CaMgSe₂ in R3m, no. 160 by HSE06+BSE → BSE refractive index at 589 nm 2.686
MgCd2S3 in I-4m2, +1% uniaxial strain along [001] by LDA → mean atomic volume 23.1 Å³/atom
Li₂RaGeSe₄ in I4̄2m, no. 121, -1.6% biaxial strain in the (001) plane by HSE06 → calculated minimum direct band gap 2.426 eV, strain energy per atom 2.731 meV/atom, avg. in-plane stress (+ = tension) -1.028 GPa
MnGaSn in I4mm, no. 107, +0.5% biaxial strain in the (001) plane by mBEEF → magnetic moment 0.00 μ_B/atom
AgMn₂GaTe₄ in I4̄2m, no. 121 by HISS (remark: without LO-TO splitting) → highest optical phonon frequency at Γ 208 cm^-1
Rh₂IrSb in I4/mmm, no. 139, on the lattice of Rh2CoSb by r²SCAN (remark: without LO-TO splitting) → highest optical phonon frequency at Γ 227 cm^-1
α-SnS, +3% biaxial strain in the (001) plane by GGA-PBEsol → calculated energy band gap 0.45 eV [experiment: unstrained SnS (orthorhombic (GeS-type, Pnma)): band gap = 1.16 eV (single crystal, 20 K, x-polarised optical absorption)]
MgHg6Te7 in R3m, +1.6% uniaxial strain along [0001], other dimensions held by PET-MAD-S 1.6+D3(BJ) (machine-learned potential) → strain energy per atom 1.840 meV/atom, applied uniaxial stress (σ > 0 for tension) 1.039 GPa